## TiNbC₂ (space group R3̄m)
GGA-PBEsol results
volume: 10.5 Å³/atom

## CsCl-type HfCo
WC results
remark: not the ground state
volume: 15.0 Å³/atom
experiment: volume 15.84 Å³/atom (diffraction)